Simulation summary

[DD-RSH-CAM] antifluorite dicalcium stannide, [001] axis strained uniaxially by +1%: calculated band gap = 0.97 eV; vs experimental value: unstrained Ca2Sn (Pnma): band gap = 0.9 eV (298 K, from conductivity slope or optical absorption edge, not stated which)
[DFT-HSE06] beta-beryllium oxide: calculated band gap = 9.19 eV; vs experimental value: BeO (wurtzite, P63mc): band gap = 10.6 eV
[DFT-HSE06] Ac₄N₂Se₃ [C2/m, no. 12]: calculated band gap = 1.85 eV
[HISS] Zn₃FeTe₄ [P4̄2m, no. 111] (remark: doubtful): calculated band gap = 2.55 eV
[DFT-r2SCAN] CaTi2Ir2 [I4/mmm], at 2.5 GPa: calculated band gap = 0.00 eV
[DFT-HSE06] AlYMgGe₂ [P3m1, no. 156]: calculated band gap = 0.00 eV
[DFT-HSE06] GaLaLi₂O₄ [I4̄2m, no. 121]: calculated band gap = 6.02 eV
[DFT-HSE06] LT-PtTiGe, under an applied pressure of 3 GPa: calculated band gap = 1.68 eV
[mBEEF] SnYCsCl₆ [P312, no. 149], -2.25% isotropic strain within the (0001) plane: calculated band gap = 4.38 eV
[DFT-HSE06] AgNb₅ [Cmmm, no. 65], [100] axis strained uniaxially by +3%: calculated band gap = 0.00 eV
[DFT-r2SCAN] CuAl₂ [C2/m, no. 12]: calculated band gap = 0.00 eV; vs experimental value: CuAl2 (CuAl2 type, I4/mcm): band gap = 0 eV (a metal, no gap)
[HSE12s] Ir₂YB₂ [Fddd, no. 70]: calculated band gap = 0.00 eV
[DFT (LDA)] Nb₂W₅Ta [I4/mmm, no. 139], in the TaW₅Mo₂ lattice: calculated band gap = 0.00 eV
[HISS+SOC] AlAsSiSe [P3m1]: calculated band gap = 1.89 eV
[DFT-HSE06] CdTa₈ [I4/mmm, no. 139]: calculated band gap = 0.00 eV
[DD-PBE0] calcium indate [P2₁/m, no. 11]: calculated band gap = 4.36 eV; vs experimental value: CaIn2O4 (Pnma): band gap = 3.2 eV (powder, approximate, RuO2-loaded photocatalyst)